HSE06 run on monoclinic Na3ThTi2Te6 (C2/m) finished: theoretical E_gap = 0.80 eV
r2SCAN run on Sr2FeCrAsO3 (P4/nmm) finished: effective mass of electrons in the (001) plane = 1.3 m_0, electron effective mass me* along the c direction = 14 m_0
r²SCAN+rVV10 run on triclinic C22H24CdCl2N8O2S2 (P-1) finished: per-atom electron population of the occupied N(2p) states = 3.3, occupied N 2p band center relative to the valence band maximum = -4.75 eV, per-atom electron population of the occupied H(1s) states = 0.7, occupied H 1s band center relative to the valence band maximum = -5.54 eV, per-atom electron population of the occupied S(3p) states = 3.7, occupied S 3p band center relative to the valence band maximum = -3.81 eV
r2SCAN run on tetragonal BaYZn2 (P4/mmm) finished: EFG tensor eigenvalue Vzz for Ba = -10.8 ×10²¹ V/m², EFG asymmetry parameter η at the Ba site = 0.00, abs(CQ) for Ba = 61.4 MHz, highest pure quadrupole resonance frequency of barium = 30.7 MHz, EFG tensor eigenvalue Vzz for Y = 7.51 ×10²¹ V/m², EFG asymmetry parameter η at the Y site = 0.00
r2SCAN run on monoclinic La3Zn2Ga4 (C2/m) finished: stiffness matrix element C46 = -3.7 GPa
r²SCAN+rVV10 run on C26H18Br2Cl2CuN4O6S2 (P-1) finished: mean Bader basin volume V_Bader of N = 12.1 Å³, mean Bader basin volume V_Bader of H = 5.7 Å³, mean Bader basin volume V_Bader of Cu = 11.0 Å³, mean Bader basin volume V_Bader of C = 10.2 Å³, mean Bader basin volume V_Bader of O = 17.2 Å³, mean Bader basin volume V_Bader of S = 6.1 Å³
r2SCAN run on tetragonal FeSi2 (P4/mmm) finished: Fe-3d N(EF) per eV per Fe atom = 0.67, Si-3p N(EF) per eV per Si atom = 0.088
r2SCAN run on trigonal Zr4CP2N (P-3m1) finished: (ρλ)_max (worst transport axis) = 37.7 ×10⁻¹⁶ Ω m²
r2SCAN run on orthorhombic Sr2Zn3Al (Fmmm) finished: absorptive part of the interband relative permittivity at 0.5 eV = 86, absorptive part of the interband relative permittivity at 0.75 eV = 33, absorptive part of the interband relative permittivity at 1 eV = 28, absorptive part of the interband relative permittivity at 1.25 eV = 23, absorptive part of the interband relative permittivity at 1.5 eV = 16, absorptive part of the interband relative permittivity at 2 eV = 4.3
r²SCAN+U run on tetragonal MgFe(SeO4)2 (I-4m2) finished: CBM effective mass = 0.45 m_0
r2SCAN run on Fe4Ni15Pt (P4/mmm) finished: magnetic moment at the Pt site = 0.24 μB
r²SCAN+rVV10 run on monoclinic C6H10Cl2Cu2N2O2 (C2/c) finished: per-atom electron population of the occupied C(2p) states = 2.6, occupied C 2p band center relative to the valence band maximum = -5.92 eV, per-atom electron population of the occupied O(2p) states = 4.4, occupied O 2p band center relative to the valence band maximum = -6.99 eV, per-atom electron population of the occupied Cl(3p) states = 5.7, occupied Cl 3p band center relative to the valence band maximum = -2.73 eV
r2SCAN run on Ba2InNbO6 (P4/mmm) finished: bulk-to-shear modulus ratio = 1.72, longitudinal sound velocity vL = 6.32 km/s, shear wave velocity = 3.62 km/s, Debye sound velocity vD = 4.02 km/s, θ_Debye = 491 K, minimum lattice thermal conductivity = 1.3 W/m-K
r2SCAN run on tetragonal Mn2Fe2Ni2GaAl (P-4m2) finished: per-atom electron population of the occupied Ga(4s) states = 1.3, centroid of the occupied Ga 4s PDOS (EF = 0) = -7.58 eV, per-atom electron population of the occupied Ga(4p) states = 2.8, centroid of the occupied Ga 4p PDOS (EF = 0) = -3.75 eV, per-atom electron population of the occupied Al(3p) states = 2.7, centroid of the occupied Al 3p PDOS (EF = 0) = -3.64 eV
r2SCAN run on Ca6(Te2O6)(TeO3)2Br4 (C2/m) finished: mean Bader basin volume V_Bader of Ca = 12.8 Å³, mean Bader basin volume V_Bader of Te = 18.8 Å³, mean Bader basin volume V_Bader of Br = 36.2 Å³, mean Bader basin volume V_Bader of O = 14.6 Å³
r2SCAN run on tetragonal Ca7Ni4Sn13 (P4/m) finished: mean Bader effective charge QB of Ca = 1.36 e, mean Bader effective charge QB of Ni = -0.60 e, mean Bader effective charge QB of Sn = -0.55 e
r2SCAN run on tetragonal Ba2MgPt4Ga3 (P-4m2) finished: reflectance (λ = 450 nm) = 43 %, reflectance (λ = 550 nm) = 58 %, reflectance (λ = 633 nm) = 59 %, reflectance (λ = 650 nm) = 57 %
HSE06 run on tetragonal CaF2 (P42/mnm) finished: theoretical min. direct gap = 8.98 eV, theoretical band gap with SOC = 8.98 eV [observed: CaF2 (Fm-3m): smallest direct gap 12.1 eV (far-UV reflectance); CaF2 (fluorite, Fm-3m): band gap 12.2 eV (low temperature)]
r2SCAN run on orthorhombic V12PdSi3 (Pmmm) finished: net spin moment = 0.00 μ_B/atom
r²SCAN+rVV10 run on monoclinic CsI4 (P21/c) finished: mean Bader effective charge QB of Cs = 0.83 e, mean Bader effective charge QB of I = -0.21 e
r2SCAN run on orthorhombic Hf2ZnGa (Amm2) finished: formation energy per atom = -0.40 eV atom⁻¹
r2SCAN run on orthorhombic ZnSnAsP (I212121) finished: effective hole mass parallel to a = 0.37 m_0, hole mass along the b-axis = 0.38 m_0, hole mass parallel to the c-axis = 0.41 m_0
r2SCAN run on monoclinic Ba2AuIn (P21/m) finished: mean Bader basin volume V_Bader of Ba = 33.5 Å³, mean Bader basin volume V_Bader of Au = 40.6 Å³, mean Bader basin volume V_Bader of In = 42.7 Å³
r2SCAN run on rhombohedral La2Cu15Al2 (R-3m) finished: per-atom electron population of the occupied La(5d) states = 2.5, centroid of the occupied La 5d PDOS (EF = 0) = -2.59 eV, per-atom electron population of the occupied La(4f) states = 0.2, centroid of the occupied La 4f PDOS (EF = 0) = -2.27 eV, per-atom electron population of the occupied Cu(3d) states = 9.7, centroid of the occupied Cu 3d PDOS (EF = 0) = -3.19 eV
r²SCAN+rVV10 run on tetragonal BaGaAlSe4 (P4/nbm) finished: electron effective mass for density of states calculations = 0.35 m_0, conduction band effective density of states Nc at 300 K = 5.1e+18 cm⁻³, energy offset of the second conduction band from the first = 1.75 eV, effective mass of holes = 1.1 m_0, mdh* = 2.9 m_0, 300 K effective density of valence-band states NV = 1.3e+20 cm⁻³
r2SCAN run on tetragonal YIrGe (P4/nmm) finished: mean Bader basin volume V_Bader of Y = 16.5 Å³, mean Bader basin volume V_Bader of Ir = 19.9 Å³, mean Bader basin volume V_Bader of Ge = 22.3 Å³
r2SCAN run on cubic CuZr2Se4 (Fd-3m) finished: reflectance (λ = 450 nm) = 25 %, reflectance (λ = 550 nm) = 36 %, reflectance (λ = 633 nm) = 38 %, reflectance (λ = 650 nm) = 37 %
r2SCAN run on tetragonal La2FePtN (P4/mmm) finished: unscreened plasma frequency = 3.22 eV, r.m.s. Fermi speed = 3.92 ×10⁵ m/s, ρ0 × λ = 20.1 ×10⁻¹⁶ Ω m², minimum unscreened plasma frequency = 3.02 eV, largest principal value of ωp = 3.32 eV, figure of merit ρλ along the optimal transport axis = 18.6 ×10⁻¹⁶ Ω m²
r2SCAN run on cubic TiCoCuZn (F-43m) finished: absorptive part of the interband relative permittivity at 3 eV = 14, absorptive part of the interband relative permittivity at 5 eV = 8.1
r2SCAN run on La2YCu9 (R-3m) finished: theoretical E_gap = 0.00 eV
r²SCAN+U run on trigonal BaAg2MnV2O8 (P-3) finished: stiffness matrix element C15 = 0.1 GPa
r2SCAN run on tetragonal V7Au (I4/mmm) finished: (ρλ)_max (worst transport axis) = 13.0 ×10⁻¹⁶ Ω m²